Simulation summary

Within rSCAN, hexagonal TiO (P-62m, hexagonal) (biaxial ε<sub>∥</sub> = +4.5%, (0001) plane) is found to have an average volume per atom of 10.9 Å³ per atom. In the lab, unstrained TiO (Fm-3m) shows a volume of 9.11 Å³/atom (diffraction).

tetragonal Al<sub>3</sub>BN<sub>2</sub>P<sub>2</sub> (P-4m2, tetragonal) was studied in r²SCAN, where its average volume per atom equals 12.8 Å³ per atom.

AlAs (biaxial ε<sub>∥</sub> = +2%, (111) plane) was studied in MACE-MPA-0+D3(BJ) (machine-learned potential), where its average volume per atom equals 23.3 Å³ per atom. In experiments on unstrained AlAs (F-43m), the volume is 22.67 Å³/atom (diffraction).

Within rMS-RPBEl, NaRhF6 (No. 148) (remark: doubtful: it relaxed to a cell whose proportions differ from the given one's by over 8%) is found to have an average volume per atom of 18.3 Å³ per atom.

Within PBEsol, tetragonal ZrVW (P4/nmm, tetragonal) is found to have an average volume per atom of 16.7 Å³ per atom.

zinc-blende CdSe (biaxial ε<sub>∥</sub> = +1.2%, (110) plane) was studied in r²SCAN, where its average volume per atom equals 29.3 Å³ per atom. In experiments on unstrained CdSe (P63mc), the volume is 28.05 Å³/atom (diffraction).

monoclinic Cu<sub>3</sub>Sn<sub>2</sub> (C2/m, monoclinic) was studied in r²SCAN, where its average volume per atom equals 16.9 Å³ per atom.

Within PBEsol, orthorhombic TiCuZnGe (Pmmm, orthorhombic) is found to have an average volume per atom of 13.8 Å³ per atom.